SrCaTe<sub>2</sub> (R3m) / HSE06 hybrid DFT / calculated direct gap E<sub>g</sub>,dir: 3.153 eV
Li<sub>2</sub>CaThTe<sub>4</sub> (P2/m) / DFT (PBEsol) / calculated direct gap E<sub>g</sub>,dir: 0.874 eV
cinnabar (mercury sulfide), +1.5% uniaxial strain along [0001] / GW (G0W0@HSE06) / calculated direct gap E<sub>g</sub>,dir: 2.681 eV [experiment: unstrained HgS (cinnabar (alpha), P3121): band gap = 2.1 eV (direct)]
Mg2Zn2S3Se (Pm), +1.6% uniaxial strain along [010] / GLLB-SC / calculated direct gap E<sub>g</sub>,dir: 4.013 eV
stishovite (silica) (P4<sub>2</sub>/mnm) / PBE0@PBE / calculated direct gap E<sub>g</sub>,dir: 8.256 eV [experiment: optical gap = 8.75 eV (single crystal, 290 K, optical absorption threshold)]
ScAlN<sub>2</sub> (C2/m) / r2SCAN meta-GGA / calculated direct gap E<sub>g</sub>,dir: 2.896 eV
Cd<sub>4</sub>Mg<sub>3</sub>Se<sub>2</sub>Te<sub>5</sub> (R3m) / HSE06 hybrid DFT / calculated direct gap E<sub>g</sub>,dir: 1.477 eV / orientationally averaged effective hole mass (harmonic average): 0.373 m_0
HgZnSSe (R3m), -0.5% biaxial strain in the (0001) plane / r2SCANh / calculated direct gap E<sub>g</sub>,dir: 0.661 eV / total energy per atom referenced to zero strain: 0.387 meV per atom / mean in-plane stress (negative in compression): -0.514 GPa
InCdGaF6 (P312), +3.6% biaxial strain in the (0001) plane / MN15-L / calculated direct gap E<sub>g</sub>,dir: 2.792 eV
HfZr<sub>2</sub>TiO<sub>8</sub> (Pm) / rev-vdW-DF2 / calculated direct gap E<sub>g</sub>,dir: 3.522 eV
In3Al2AsSb4 (R3m), -1% biaxial strain in the (10-10) plane / r2SCAN0 / calculated direct gap E<sub>g</sub>,dir: 1.145 eV
ZnO (zinc oxide) (P6<sub>3</sub>mc), -1% biaxial strain in the (11-20) plane / GW (G0W0@r2SCAN) / calculated direct gap E<sub>g</sub>,dir: 2.226 eV [experiment: unstrained ZnO (adamantine, P63mc): band gap = 3.3 eV (300 K)]
Zn<sub>2</sub>STe (R3m), +1.8% shear strain between [0001] and [1-100] / r2SCAN meta-GGA / calculated direct gap E<sub>g</sub>,dir: 0.784 eV
CsKAs<sub>2</sub>O<sub>4</sub> (C2) / DFT-LDA / calculated direct gap E<sub>g</sub>,dir: 2.744 eV
MgCd<sub>7</sub>SSe<sub>7</sub> (P3m1), -0.5% biaxial strain in the (0001) plane / HSE06 hybrid DFT / calculated direct gap E<sub>g</sub>,dir: 1.671 eV / total energy per atom referenced to zero strain: 0.380 meV per atom / mean in-plane stress (negative in compression): -0.433 GPa
K2Ca2SbAs (P4mm) / DD-r2SCANH / calculated direct gap E<sub>g</sub>,dir: 2.803 eV
CuSc4AlTe8 (P-42m), on the lattice of CuIn4AlTe8 / r2SCAN meta-GGA / calculated direct gap E<sub>g</sub>,dir: 1.159 eV
KCaYF<sub>6</sub> (P-6) / HSE06 hybrid DFT / calculated direct gap E<sub>g</sub>,dir: 9.684 eV / orientationally averaged effective hole mass (harmonic average): 5.620 m_0 / polycrystalline shear modulus in the Voigt-Reuss-Hill approximation: 36.80 GPa / Hill-averaged Young's modulus: 94.94 GPa / ν<sub>H</sub>: 0.290 / v<sub>L</sub> (polycrystal): 5.656 km/s
K2NiCl4 (P4/mmm), on the lattice of K2PtCl4 / HSEsol / calculated direct gap E<sub>g</sub>,dir: 3.390 eV
ScNbO<sub>4</sub> (scandium niobate) (C2/m) / HSE06 hybrid DFT / calculated direct gap E<sub>g</sub>,dir: 5.321 eV [experiment: ScNbO4 (monoclinic wolframite-type, P2/c): band gap = 4.8 eV (powder, UV-vis diffuse reflectance)]
KAlPH (P6<sub>3</sub>mc) / AM05 / calculated direct gap E<sub>g</sub>,dir: 2.794 eV
Mg<sub>2</sub>AuGaSe<sub>4</sub> (I-42m), at 4 GPa / r2SCAN meta-GGA / calculated direct gap E<sub>g</sub>,dir: 1.593 eV
AgAlSiTe4 (I-4) / DD-RSH-CAM / calculated direct gap E<sub>g</sub>,dir: 2.497 eV
MgZn<sub>2</sub>PBr<sub>3</sub> (Pm), on the lattice of CdZn2PBr3 / evGW@r2SCAN / calculated direct gap E<sub>g</sub>,dir: 4.017 eV
anticotunnite lithium oxide / DD-r2SCANH / calculated direct gap E<sub>g</sub>,dir: 9.443 eV
Ga<sub>3</sub>NAs<sub>2</sub> (I-4m2) / r2SCANh / calculated direct gap E<sub>g</sub>,dir: 0.379 eV
LaAlSeS (Pm) / WC / calculated direct gap E<sub>g</sub>,dir: 0.757 eV
SnTaNbO6 (Cm), -0.5% biaxial strain in the (001) plane / r2SCAN meta-GGA / calculated direct gap E<sub>g</sub>,dir: 2.898 eV
ZnCd2C3N6 (C2/m), -1% biaxial strain in the (010) plane / DD-RSH-CAM / calculated direct gap E<sub>g</sub>,dir: 4.675 eV
CuAlS<sub>2</sub> (copper aluminum disulfide) (P6<sub>3</sub>/mmc), +2.4% uniaxial strain along [11-20], other dimensions held / HSE06 hybrid DFT / calculated direct gap E<sub>g</sub>,dir: 2.744 eV [experiment: unstrained CuAlS2 (chalcopyrite, I-42d): band gap = 3.49 eV (300 K, direct, electroreflectance)]
Al3PAsSb (C2221) / HSE06 hybrid DFT / calculated direct gap E<sub>g</sub>,dir: 1.845 eV
HgZn<sub>4</sub>SeTe<sub>4</sub> (R3m) / HISS+SOC / calculated direct gap E<sub>g</sub>,dir: 0.754 eV